DFT results

vdW-DF3-opt2 gives rock-salt InAs (+1% (001) biaxial strain) a cell volume per atom of 24 Å^3/atom. Experiment gives unstrained InAs (F-43m) a volume of 27.79 Å³/atom (diffraction).

r²SCAN predicts that SnSiO4 [Pnc2] has a m<sub>e</sub>* of 0.30 m_0.